Q: What does rSCAN give for PbS2Zn (space group P-6m2, hexagonal)?
A: The theoretical smallest direct gap is 1.381 eV.

Task: estimate the GFN1-xTB (tight binding) result for ordered W0.5Mo0.5S2 (space group Pm, monoclinic) (biaxially strained by -0.5% in the (001) plane).
Answer: theoretical smallest direct gap 1.819 eV
Experiment gives unstrained W0.5Mo0.5S2 (alloy, P63/mmc) a smallest direct gap of 1.85 eV (photoluminescence).

Task: estimate the GW (G0W0@PBE) result for α-ClCs (biaxially strained by -1.5% in the (111) plane).
Answer: theoretical smallest direct gap 7.931 eV
Measurements on unstrained ClCs (Pm-3m) find a band gap of 8.3 eV.

Q: What does HSE06@PBE give for MgCdTe2 (space group P3m1) (+1.5% biaxial strain in the (0001) plane, other dimensions held)?
A: The theoretical smallest direct gap is 2.005 eV.